PBEsol predicts that 4H-C has an average volume per atom of 5.7 Å3/atom. Measurements on C (Fd-3m) find a volume of 5.67 Å³/atom (323 K, diffraction). WC gives cubic LiAg2Sn intermetallic (space group Fm-3m, cubic) (in the unit cell of LiPd2Sn) a DOS within ~0.2 eV of EF of 0.202 states/eV per atom and an average band velocity magnitude at EF of 13.22 10⁵ m/s.